{"formula": "orthorhombic F2 Zn1", "sg": "Cmce, #64", "xc": "r²SCAN+rVV10", "mean atomic volume [Å³/atom]": 11.9, "observed": "F2 Zn1 (P42/mnm): volume = 11.55 Å³/atom (diffraction)"}
{"formula": "CsPtAtO6", "sg": "P312", "xc": "r²SCAN", "calculated Eg (direct) [eV]": 1.30, "calculated E_gap with SO coupling [eV]": 1.02, "calculated minimum direct band gap with spin-orbit coupling [eV]": 1.09}